Within r²SCAN, for one domain at 0 K, Br3 K1 Li2 (space group Cmc2_1, No. 36) is found to have a magnitude of d33 along [001] of 22.7 pC/N.

half-Heusler TiPdSn (space group F-43m) was studied in HSE06, where its theoretical E_gap equals 0.74 eV.

Within r2SCAN, L12 HfAl3 is found to have a formation energy from the elements of -0.41 eV atom⁻¹. Experimentally, HfAl3 (I4/mmm) has a formation enthalpy of -148 kJ/mol, or -0.3835 eV/atom (powder, 300 K, high-temperature direct drop calorimetry).

Within Boltzmann equation in r²SCAN, O3 Pb1 Pt1 (space group Cmcm, No. 63) (temperature: 300) is found to have an average κL at 300 K (BTE, r2SCAN) of 16.50 W/m-K.

Within r2SCAN, Cd1 In1 (space group P4/mmm, No. 123) is found to have a theoretical density of 7.88 g/cm^3, a cohesive energy Ec of 1.70 eV atom⁻¹ and an electronic density of states at the Fermi level N(EF) of 0.41 per eV per atom.

Within r²SCAN+rVV10, B2 Be1 Ir2 (space group I4/mmm, No. 139) is found to have a formation energy from the elements of -0.14 eV atom⁻¹.

Br1 In1 (space group I4_1/amd, No. 141) was studied in r²SCAN+rVV10, where its CBM effective mass equals 0.28 m_0.

Within r2SCAN, KHfF5 (space group C2/c) is found to have a volume per atom of 16.3 A^3/atom.

Within r2SCAN, Cs4Au7Sn2 (space group R-3m) is found to have a ξ_clean (r²SCAN) of 1434 nm, a r2SCAN London penetration depth λL in the clean limit of 102 nm, a λ⟨ω²⟩ (r2SCAN) of 32 meV² and a logarithmic moment ω_log of the Eliashberg spectral function at the r2SCAN level of 6.6 meV.

Within HSE06, As2 Ga4 P1 Sb1 (space group I-42m, No. 121) is found to have a net magnetization of 0.00 μ_B/atom.

Within anisotropic Eliashberg theory in PBEsol, In2 Li1 Tc1 Zr2 (space group P4/mmm, No. 123) is found to have a Tc (aniso. Eliashberg) of 6.0 K.

C1 Hf1 N1 Ta1 (space group R3m, No. 160) was studied in r2SCAN, where its formation energy from the elements equals -1.24 eV atom⁻¹.

B1 F2 N3 Sr4 (space group R-3m, No. 166) was studied in r²SCAN+rVV10 (remark: without LO-TO splitting), where its ω_max(Γ) equals 1823 cm-1.

Within a learned potential, quasi-harmonic to first order, on a structure that the potential relaxed and DFT didn't, Y2Os3Al7Si2 (space group Cmcm) is found to have an average linear thermal expansion coefficient at 300 K (machine-learning potential) of 8.3 ×10⁻⁶ K⁻¹, an average linear CTE (300–1000 K, MLIP) of 9.0 ×10⁻⁶ K⁻¹, a MLIP-predicted mode-averaged Gruneisen parameter at T = 300 K of 1.53, a constant-volume temperature derivative of pressure at 300 K from a machine-learned force field of 3.44 MPa/K, an a-axis CTE at 300 K (MLIP) of 8.7 ×10⁻⁶ K⁻¹ and a coefficient of thermal expansion in the b direction at 300 K calculated with a machine learning interatomic potential of 9.7 ×10⁻⁶ K⁻¹.

Sc2 Si1 Tc3 (space group P6_3/mmc, No. 194) was studied in r2SCAN, where its theoretical density equals 6.98 g/cm^3, its energy above the lowest-energy combination of other phases equals 24 meV per atom, its cohesive energy Ec equals 5.77 eV atom⁻¹ and its electronic density of states at the Fermi level N(EF) equals 0.60 per eV per atom.

Al1 In1 Sb2 (space group P3m1, No. 156) was studied in HSE06, on the structure from r²SCAN+rVV10, of the electrons alone, at long wavelengths, where its Δn (HSE06) equals 0.085 and its refractive index n (HSE06) equals 3.320.

scheelite-type BaMoO4 (space group I41/a) was studied in r2SCAN, where its volume per atom equals 16.8 A^3/atom. When BaMoO4 (I41/a) is measured, the volume is 16.67 Å³/atom (298 K, diffraction).

Cu2GaAlSe2S2 (space group C2) was studied in r2SCAN, where its static dielectric constant ε0 equals 9.5.

Within r2SCAN, C2 S1 Y2 (space group C2/m, No. 12) is found to have a volume per atom of 16.9 A^3/atom.

Within r²SCAN+rVV10, Na1 Pd2 S3 (space group P6_3mc, No. 186) (remark: without LO-TO splitting) is found to have an ω_max(Γ) of 338 cm-1.

Within r2SCAN, Ca3 Pt1 Sr1 (space group Pm-3m, No. 221) is found to have a theoretical E_gap of 0.00 eV.

Within HSE06, Li3 Nb1 O4 (space group Pmn2_1, No. 31) is found to have a theoretical minimum vertical gap between the valence and conduction bands of 7.27 eV and a theoretical density of 3.29 g/cm^3.

Within r2SCAN, SrTa2S4 (space group Pmm2) is found to have a theoretical minimum vertical gap between the valence and conduction bands of 1.04 eV.

Nb2CH (space group P3m1) was studied in r2SCAN, where its theoretical density equals 7.40 g/cm^3, its energy above the lowest-energy combination of other phases equals -32 meV per atom, its cohesive energy Ec equals 6.27 eV atom⁻¹ and its electronic density of states at the Fermi level N(EF) equals 0.28 per eV per atom.